Simulation summary

Mg5 Pd6 Si1 (Cmmm, #65) | r²SCAN | bulk modulus B0: 110 GPa
Ta2AlC MAX phase (P63/mmc) | r²SCAN | bulk modulus B0: 208 GPa [experiment: bulk modulus = 251 GPa (by compression in a diamond-anvil cell)]
Bi2 S5 Sn2 (P-3m1, #164) | r2SCAN+rVV10 | bulk modulus B0: 41 GPa
Ge1 Pt3 Sr1 (P4/nmm, #129) | r²SCAN | bulk modulus B0: 133 GPa
Al7 La2 (P-3m1, #164) | r²SCAN | bulk modulus B0: 73 GPa
rock-salt LuBi (Fm-3m) | r2SCAN+rVV10 | bulk modulus B0: 63 GPa
Cd1 Sc1 Sn1 (Cmmm, #65) | r2SCAN+rVV10 | bulk modulus B0: 74 GPa
ferroelectric LiTaO₃ (R3c, #161) | r²SCAN | bulk modulus B0: 134 GPa [experiment: bulk modulus = 126.36 GPa (trigonal, 298 K, adiabatic, Hill average of single-crystal elastic constants)]
O3 P1 Tl1 (P-42₁c, #114) | r²SCAN | bulk modulus B0: 26 GPa
In9 Rh4 Y11 (Cmmm, #65) | r²SCAN | bulk modulus B0: 72 GPa
Zr2TiRh3 (Immm) | r²SCAN | bulk modulus B0: 182 GPa
ordered HgTe₀.₈Se₀.₂ (P3m1, #156) | r2SCAN+rVV10 | bulk modulus B0: 44 GPa
K1 O10 V4 (Cmcm, #63) | r²SCAN | bulk modulus B0: 70 GPa
Cd1 Li2 Si1 Te4 (I-42m, #121) | r2SCAN+rVV10 | bulk modulus B0: 31 GPa
B7 Ga24 Mo1 N32 (P1, #1) | r²SCAN | bulk modulus B0: 198 GPa
ordered SnSe₀.₂₅S₀.₇₅ (Pm, #6) | r2SCAN+rVV10 | bulk modulus B0: 32 GPa
Bi16 Ca16 Cu1 Mg7 (P1, #1) | r2SCAN+rVV10 | bulk modulus B0: 35 GPa
Ag7 Li3 Sn2 (Fmmm, #69) | r²SCAN | bulk modulus B0: 71 GPa
Rh3 Ru1 (Pm-3m, #221) | r²SCAN | bulk modulus B0: 297 GPa
C1 Lu2 Mn2 Si2 (C2/m, #12) | r²SCAN | bulk modulus B0: 107 GPa
iridarsenite (IrAs₂) | r²SCAN | bulk modulus B0: 168 GPa
I1 K1 Ni1 O6 (P312, #149) | r2SCAN+U | bulk modulus B0: 63 GPa
β1-Ni₃Si | r²SCAN | bulk modulus B0: 239 GPa
BaCa2Zn2 (Cmmm) | r²SCAN | bulk modulus B0: 22 GPa